Simulation summary

Ba2CaAs2 (space group Cmc21), +2.4% biaxial strain in the (001) plane by PET-MAD-S 1.6 (machine-learned potential) -> volume 36.9 Å³/atom
orthorhombic ZnGeN2 (space group Pna21) by SevenNet-0 (machine-learned potential) -> volume 11.7 Å³/atom; vs experimental value: volume 11.40 Å³/atom (diffraction)
GeZrO3 (space group P4mm) by GGA-PBEsol -> volume 13.8 Å³/atom
Zr4CoNi3Si4 (space group Pm) by GGA-PBE -> volume 15.0 Å³/atom
HfMnPb2Si2 (space group C2/m), on the lattice of NbMnPb2Si2 by GGA-PBEsol -> density of states within about 0.2 eV of the Fermi level 0.624 states/eV per atom, spin polarisation near the Fermi level -30.61 %, largest spin moment on one atom 3.350 μB
In2PSb (space group P3m1), +0.5% biaxial strain in the (0001) plane by SCAN -> density of states within about 0.2 eV of the Fermi level 0.034 states/eV per atom
Ca2 H1 N1 (space group P3̄m1, trigonal), under uniaxial strain of -3% in the [0001] direction by GW (G₀W₀@PBE) -> calculated band gap 2.28 eV
MgAl2SnO6 (space group P-3m1) by PBE+D3(BJ) -> volume 11.3 Å³/atom
MnFe₂CoB₂ (manganese iron cobalt boride) (space group Cmm2, orthorhombic) by GGA-PBEsol -> net magnetic moment 0.79 μB/atom
CoAu₃ intermetallic (space group Pm3̄m, cubic) by GGA-PBEsol (remark: not the ground state; without LO-TO splitting) -> highest zone-center phonon frequency 170 cm-1
SrCaMoWO8 (space group I-4), +3% biaxial strain in the (001) plane by PET-MAD-S 1.6 (machine-learned potential) -> energy relative to the unstrained cell 10.98 meV/atom, mean in-plane stress, positive in tension 3.961 GPa
CaBi₂SnO₆ (calcium bismuth tin oxide) (space group R3̄, rhombohedral), +1.5% isotropic strain within the (0001) plane by PBE+D3(BJ) -> volume 15.7 Å³/atom
ZrTi₃Si₄ (zirconium titanium silicide) (space group P2₁/m, monoclinic), under uniaxial strain of +0.75% in the [010] direction by GGA-PBEsol -> volume 15.3 Å³/atom
As2 Mg2 O9 V1 (space group I4cm, tetragonal) by PBE+U -> largest spin moment on one atom 1.090 μB
CdHgSe₂ (cadmium mercury selenide) (space group P3m1, trigonal) by optB88-vdW (remark: without LO-TO splitting) -> highest zone-center phonon frequency 172 cm-1
GaAlP₂ (gallium aluminum phosphide) (space group Pmc2₁, orthorhombic) by GGA-PBEsol -> lattice constant a 3.850 Å, lattice constant b 6.660 Å, lattice constant c 6.332 Å, density 3.245 g/cm³, mean distance to the nearest neighbour 2.358 Å, shortest distance from P to its first shell of neighbours 2.355 Å